HSE06 hybrid DFT gives V2MoO6 (P42/mnm) a computed band-gap energy of 0.00 eV. SevenNet-l3i5 (machine-learned potential) gives Sc6TaO12 (R-3, rhombohedral) a bulk modulus K of 144 GPa. GGA-PBEsol gives HfPtPdCu (I-4m2, tetragonal) a θ_D^el of 310.4 K. GGA-PBEsol predicts that the (110) Gd3CuO6 surface (P-1, triclinic) (slab thickness = 8.8 Å) (remark: doubtful: the cells may differ in a second way, such as a distortion that only some of them made, so their differences needn't come from the stated change) has an electron affinity of 5.01 eV. DD-RSH-CAM predicts that BaSbGaS4 (P21/m, monoclinic) has a computed maximum bandgap in the neighbourhood of the Fermi energy of 3.361 eV and a computed E_LUMO − E_HOMO of 3.361 eV. PBEsol+U predicts that bromine at the fluorine position (Br_{F}) in elpasolite-type K2LiFeF6 (sublattice concentration 1/24) has a computed maximum bandgap in the neighbourhood of the Fermi energy of 2.892 eV and a computed E_LUMO − E_HOMO of 2.892 eV. r2SCAN+SOC gives the (11-20) Ti3TaIn2C2 surface (P3m1, trigonal) (slab thickness = 7.8 Å) a computed band-gap energy of 0.00 eV. r2SCAN meta-GGA gives a (11-20) film of TaNi2P2 (about 15 Å thick (on the ordered crystal's own axes), with Pt for the outermost Ni) an average DOS within approximately ±0.2 eV of the Fermi level of 0.518 states/eV per atom. r2SCAN+D3(BJ) predicts that the (100) CaPd2PAs surface (I4mm, tetragonal) (slab thickness = 4.2 Å) has a computed band-gap energy of 0.00 eV. r2SCAN meta-GGA predicts that zinc at the gallium position (Zn_{Ga}) (next to 6 Ga, 1 Ni and 6 Pd) in Pd3NiGa4 (R3, rhombohedral) (25% Zn-doped) has an average DOS within approximately ±0.4 eV of the Fermi level of 0.411 states/eV per atom. r2SCAN-L predicts that titanium at the zirconium position (Ti_{Zr}) in ZrCuGa (F-43m, cubic) (sublattice concentration 1/8) (remark: doubtful: it includes the strain energy of another functional's geometry) has a substitution energy of 0.58 eV. r2SCAN meta-GGA gives the (110) ordered Sr2.5Ca0.5Zn2 surface (P4/mmm, tetragonal) (slab thickness = 5.4 Å) a specific surface energy of 0.52 J m-2. r2SCAN meta-GGA predicts that antimony at the tellurium position (Sb_{Te}) (site 2 of 2) in Cd3SeTe2 (P63mc, hexagonal) (sublattice concentration 1/12) has a unit-cell parameter a of 4.520 Å, a c of 22.40 Å, a mean dopant–neighbour distance over the 4 closest atoms of 2.771 Å and a per-atom volume change ΔV/V_0 of -0.148 %. r2SCAN meta-GGA predicts that bismuth at the magnesium position (Bi_{Mg}) in MgGa2Te4 (I-4, tetragonal) (sublattice concentration 1/5) (remark: doubtful: a missing or small moment may come from starting with too little spin, or none) has a substitution energy of 3.15 eV. HSE06 hybrid DFT predicts that the (11-20) wurtsalt ZnZrN2 surface (P3m1, trigonal) (slab thickness = 4.9 Å) has a mean distance to the closest neighbouring atom of 1.941 Å, a vertical distance between the film's topmost and bottommost nuclei of 3.665 Å and a shortest nearest-neighbor distance of 1.843 Å. GGA-PBEsol gives Sr2Ag2ZrS5 (C2/m) a θ_D^el of 299.4 K. r2SCAN+D3(BJ)-ATM gives germanium at the gallium position (Ge_{Ga}) in defect stannite zinc gallium selenide (sublattice concentration 1/10) a computed maximum bandgap in the neighbourhood of the Fermi energy of 0.896 eV and a computed E_LUMO − E_HOMO of 0.060 eV. When undoped ZnGa2Se4 (defective stannite, I-42m) is measured, the band gap is 2.44 eV (single crystal, 0 K, temperature-dependent optical absorption). DFT-LDA gives vanadium at the silicon position in monoclinic Cu2SiS3 (sublattice concentration 1/6) a total spin moment per cell of 1 Bohr magnetons and a maximum local spin moment of 1.115 Bohr magnetons. HSE06 hybrid DFT gives Ag substituting for Mg in MgMnP (P4/nmm) (1 in 8) (remark: doubtful) a substitution energy of 0.93 eV. rMS-RPBEl predicts that sulfur at the nitrogen position (S_{N}) (next to 3 V and 3 W) in CrV2WN4 (P-6m2, hexagonal) (sublattice concentration 1/16) (remark: doubtful: it includes the strain energy of another functional's geometry) has a substitution energy of 2.87 eV. r2SCAN meta-GGA predicts that carbon at the nitrogen position (C_{N}) (next to 3 Hf and 3 Zr) in HfZr2NbN4 (R-3m, rhombohedral) (6.25% C-doped) has a unit-cell parameter a of 3.211 Å, a c of 31.36 Å, a mean dopant–neighbour distance over the 6 closest atoms of 2.252 Å and a per-atom volume change ΔV/V_0 of 0.644 %. HISS gives a 2D slab of vanadium oxydibromide (VOBr2) (Immm, orthorhombic) (1 monolayer) a net magnetization of 0.25 Bohr magnetons per atom. optPBE-vdW gives the (110) surface of FeCoNi (P4/mmm) (6.9 Å film) (remark: doubtful: it includes the strain energy of another functional's geometry) a specific surface energy of 2.44 J m-2. r2SCAN meta-GGA gives the (11-20) CoAuIn surface (P3m1, trigonal) (slab thickness = 6.7 Å) a net magnetization of 0.57 Bohr magnetons per atom.